DFT results

Crystal  Symmetry  System  Theory  Remark  Volume [Å³ per atom]  observed
MnGeO3  Pmma  -  r2SCAN+rVV10  not the ground state  12.1  MnGeO3 (Pbca): volume = 12.07 Å³/atom (diffraction)
α-BeO  -  -  r2SCAN+rVV10  -  6.8  volume = 6.90 Å³/atom (diffraction)
A15 V3Si  Pm-3n  -2% uniaxial strain along [110]  LDA  -  12.2  unstrained V3Si (Pm-3n): volume = 13.15 Å³/atom (diffraction)
monoclinic ordered ZnSe0.8Te0.2  C2/m  -  LDA  -  18.9  -